Sn5STe4 [I4/mmm] / PBE / volume per atom 31.4 A^3/atom
hexagonal MoNbS4 [P-6m2, no. 187], biaxial ε∥ = -1.2%, (0001) plane / PBE+D3(BJ) / volume per atom 17.6 A^3/atom
SnGeSi6 [R3m] / r2SCAN / volume per atom 22.1 A^3/atom
rhombohedral TiTaSi2 [R-3m, no. 166], biaxial ε∥ = +1%, (0001) plane / MACE-MPA-0 (machine-learned potential) / volume per atom 16.5 A^3/atom
monoclinic ordered SnGe1.5Si0.5N4 [Cm, no. 8], [001] axis strained uniaxially by -2.4% / PET-OMAD-S (machine-learned potential) / volume per atom 10.6 A^3/atom
cubic Mg3Sn [Pm-3m, no. 221] / PET-MAD-S 1.6 (machine-learned potential) / volume per atom 22.1 A^3/atom
rhombohedral ordered SnS1.75Te0.25 [R3m, no. 160], biaxial ε∥ = -1%, (0001) plane / LDA / volume per atom 23.3 A^3/atom
Sc3Ga2AlN6 [Cm], at 8 GPa / PET-OMat-S (machine-learned potential) / volume per atom 12.0 A^3/atom
hexagonal LiCuS [P6_3/mmc, no. 194], biaxial ε∥ = +3%, (0001) plane / PBE+D3 / volume per atom 14.8 A^3/atom
InGaSn2O6 [R3] / SevenNet-0 (machine-learned potential) / volume per atom 13.1 A^3/atom
rhombohedral AuInO2 [R-3m, no. 166] / r2SCAN / volume per atom 14.8 A^3/atom
InGa2N3 [P3m1] / GFN1-xTB (tight binding) / volume per atom 14.2 A^3/atom
orthorhombic As2O3 [Fdd2, no. 43] / PBEsol / volume per atom 17.7 A^3/atom; vs experiment: As2O3 (P21/c): volume 16.34 Å³/atom (298 K, diffraction)
monoclinic BeCd2HgTe4 [Pm, no. 6] / PET-OMAD-S (machine-learned potential) / volume per atom 30.8 A^3/atom
α-Ga2O3 [R-3c] / PBE / volume per atom 10.1 A^3/atom; vs experiment: Ga2O3 (C2/m): volume 10.44 Å³/atom (273 K, diffraction)
orthorhombic ordered SrZr0.25Ti0.75O3 [Pmmm, no. 47], at 6 gigapascals / PET-MAD-S 1.6 (machine-learned potential) / volume per atom 12.1 A^3/atom